At the PET-OMat-S (machine-learned potential) level, Ba5Sr3Ca2Zn2 in Imm2 shows a Hill shear modulus of 7.64 GPa, an E_VRH of 19.02 GPa, an ω_max(Γ) of the simulation cell of 119.6 cm⁻¹, a Ba₄CaZn–Sr₄CaZn mixing energy (P4/mmm endmembers as reference) of -0.003 meV per atom, a Poisson's ratio (Voigt–Reuss–Hill average) of 0.244 and an isotropic aggregate V_P of 2.595 km s⁻¹.
At the HSE level, a (001) slab of Pt₅Ag₆ in #12 (slab thickness = 13.3 Å) shows a WF of 4.7 eV.
According to rVV10, a neutral Te vacancy (3-fold site) in GeBiTe3 in P-1 (30-atom cell) has an average nearest-neighbor outward relaxation at the defect site of 0.212 Å and a maximum atomic displacement in the host lattice of 0.324 Å.
According to HSE, a (112̄0) slab of SrCaPtAl in #160 (slab thickness = 10.8 Å) has a mean density of states in a window of roughly ±0.2 eV centred on E_F of 0.646 states/eV per atom.
At the HSEsol level, the neutral Zn vacancy (V_Zn) (site 2 of 5) in MgZn₅O₆ in #6 (24 atoms per supercell) shows a calculated largest E_g near the Fermi energy of 1.774 eV, a calculated energy gap between occupied and unoccupied states of 0.193 eV, a total magnetization of the cell of 2 μB and a highest spin moment of any atom of 0.537 μB.
At the r²SCAN level, Ca at the Ta position (Ca_Ta) in trirutile nickel tantalate (on 1 of 8 sublattice sites) shows an a of 4.712 Å, a c of 9.120 Å, an average distance from the dopant site to its 6 nearest neighbors of 2.234 Å and a change in cell volume per atom of -0.296 %.
At the r²SCAN level, Sr₂Cu₄SnGe₃ in #115 shows a mean density of states in a window of roughly ±0.4 eV centred on E_F of 0.387 states/eV per atom.
At the HSE level, Cu at the Mg position (Cu_Mg) in åkermanite (dicalcium magnesium disilicate) (on 1 of 4 sublattice sites) shows a calculated largest E_g near the Fermi energy of 4.433 eV, a calculated energy gap between occupied and unoccupied states of 4.433 eV, a total magnetization of the cell of 1 μB and a highest spin moment of any atom of 0.781 μB. Experiment gives undoped Ca2MgSi2O7 (P-421m) an optical gap of 7.0 eV (roughly, between 10 K and room temperature, from the excitation spectra of Eu²⁺).
According to PET-OMat-S (machine-learned potential), Se substituting for Te in UAsTe in P4/nmm (1 in 8) has a substitutional energy of -0.7 eV.
According to r²SCAN+SOC, the neutral Ba vacancy (V_Ba) (13-fold site) in Ba₂S in #129 (24-atom host supercell, S-rich regime) (remark: doubtful: it includes the strain energy of another functional's geometry) has a defect formation energy of -1.1 eV.
According to HSE, CsKAs₃ in #69 has a volume per atom of 37 Å³ per atom.
At the LDA level, cubic cesium hexabromohafnate (remark: doubtful: it includes the strain energy of another functional's geometry) shows a formation energy from the elements of -2.0 eV/atom. In the lab, Cs2HfBr6 (Fm-3m) shows a formation enthalpy of -1793 kJ/mol (298 K).
According to HSEsol, ZrPdAs in #157 has a mean density of states in a window of roughly ±0.4 eV centred on E_F of 0.507 states/eV per atom.
At the v2-sregTM level, a (100) slab of SrRuSb₂ in #129 (slab thickness = 4.4 Å) shows an ionization potential (IP) of 4.2 eV.
At the r²SCAN level, ScCu₅ in #216 shows a formation energy from the elements of -0.2 eV/atom.
At the HISS level, MoCoGa in F-43m shows a calculated energy band gap of 0.6 eV.
At the GGA-PBEsol level, the (110) surface of MoRhPt in I4mm (5.8 Å film) shows a mean density of states in a window of roughly ±0.2 eV centred on E_F of 1.209 states/eV per atom.
According to r²SCAN+D3(BJ), Ga at the Sn position (Ga_Sn) (next to 6 Se) in TaSn₂SSe₅ in #156 (on 1 of 8 sublattice sites) has a substitutional energy of 0.1 eV.
At the HSE level, Cs₂AlH₅ in #123 shows a formation energy from the elements of -0.3 eV/atom.
According to HSE, K-site Rb (site 2 of 2) in tetragonal K2NaNbO4 in I-4 (1 in 10) has a calculated largest E_g near the Fermi energy of 5.667 eV and a calculated energy gap between occupied and unoccupied states of 5.667 eV.
According to HSE06+D3(BJ), a free-standing 2D crystal of YPSe₄ in #2 (number of layers: 2) (remark: doubtful) has an orientationally averaged effective hole mass (harmonic average) of 1.551 mₑ.
At the HSE level, a (110) slab of Zr₂Ag₃ in #139 (slab thickness = 4.7 Å) shows a WF of 3.8 eV.
At the HSE06+D3 level, a free-standing 2D crystal of ZrPt₂S₂Se₄ in #8 (thickness 1 layer) shows a calculated energy band gap of 1.6 eV.
According to TPSSh, In2Ga3Al2P7 in R3m has a calculated largest E_g near the Fermi energy of 1.771 eV and a calculated energy gap between occupied and unoccupied states of 1.771 eV.
At the HSE level, a (101̄0) surface slab of Nb₂CoAl₃ (~13 Å thick, indexed on the ordered crystal's axes, outermost Al replaced by Si) shows a WF of 4.0 eV.
At the HSE level, a (100) slab of V₃Ga₂ in #127 (slab thickness = 9.8 Å) shows a WF of 4.3 eV.
At the GGA-PBEsol level, the (100) surface of SrBe2N2 in I4/mcm (8.4 Å film) shows an ionization potential (IP) of 4.6 eV.
At the optPBE-vdW level, the neutral Mg vacancy (V_Mg) (12-fold site) in Mg₃Sc₄Cu in #123 (32 atoms per supercell) shows a mean density of states in a window of roughly ±0.4 eV centred on E_F of 1.178 states/eV per atom.
According to GGA-PBEsol, a neutral S vacancy in Pu2O2S in P-3m1 (30-atom cell) has an average nearest-neighbor outward relaxation at the defect site of 0.085 Å and a maximum atomic displacement in the host lattice of 0.085 Å.
According to r²SCAN, a neutral Kr interstitial defect (Krᵢ) in RbBrCl₂ in #194 (vs. pure elements, 32 atoms/cell) has a defect formation energy of 0.0 eV.
According to HSE, In at the Hg position (In_Hg) in ordered Hg₀.₅Zn₀.₅S in #115 (on 1 of 8 sublattice sites) has a calculated largest E_g near the Fermi energy of 1.456 eV and a calculated energy gap between occupied and unoccupied states of 0.000 eV.
At the LDA level, a (112̄0) slab of C40 titanium disilicide (slab thickness = 8.6 Å) shows a WF of 4.3 eV. In the lab, TiSi2 (Fddd) shows a work function of 3.95 eV.